DFT results

| Crystal | Space group | Case | Functional | Volume [Å³ per atom] | experiment |
|---|---|---|---|---|---|
| GdCr4C4 | I4/m | - | DFT-PBEsol | 10.6 | - |
| SnGe3Se2Te2 | R3m | - | r²SCAN+rVV10 | 26.2 | - |
| rhombohedral Mn4SnSe8 | R-3m, No. 166 | FM | DFT-r2SCAN | 24.1 | - |
| tetragonal AgCu2Cl4 | P-42m, No. 111 | external pressure of 1 GPa | DFT-PBEsol | 21.8 | - |
| hexagonal Zr3Co2Cu3 | P-62m, No. 189 | uniaxial [0001] strain of -0.75% | DFT-r2SCAN | 15.6 | - |
| monoclinic CuHgAlSe3 | Cm, No. 8 | - | SevenNet-l3i5 (machine-learned potential) | 24.8 | - |
| PuPd3C | Pm-3m | - | DFT-HSE06 | 15.9 | - |
| monoclinic SrPb2SnTe3S | Pm, No. 6 | uniaxial [100] strain of -2% | DFT-r2SCAN | 33.5 | - |
| triclinic C18H15BrF3NO | P1, No. 1 | - | DFT (LDA) | 9.5 | volume 10.73 Å³/atom (233 K, diffraction) |
| trigonal ZnHgSSe | P3m1, No. 156 | - | PET-OMat-S (machine-learned potential) | 25.2 | - |
| B4 MgS | - | input structure: wurtzite (B4) | DFT-HSE06 | 22.6 | MgS (Fm-3m): volume 17.61 Å³/atom (diffraction) |
| rhombohedral In2Al3AsBi4 | R3m, No. 160 | - | optB88-vdW | 34.1 | - |
| AuCu3-type LaPd3 | - | - | DFT-r2SCAN | 18.6 | volume 18.85 Å³/atom (diffraction) |
| trigonal Ga2Al4AsBi5 | P3m1, No. 156 | -1% biaxial strain parallel to (11-20) | DFT-PBEsol | 29.9 | - |
| Rb3RhClF5 | Cm | - | PET-MAD-S 1.6 (machine-learned potential) | 23.1 | - |
| orthorhombic Y4Sb3Bi | Pmmm, No. 47 | - | DFT-r2SCAN | 30.4 | - |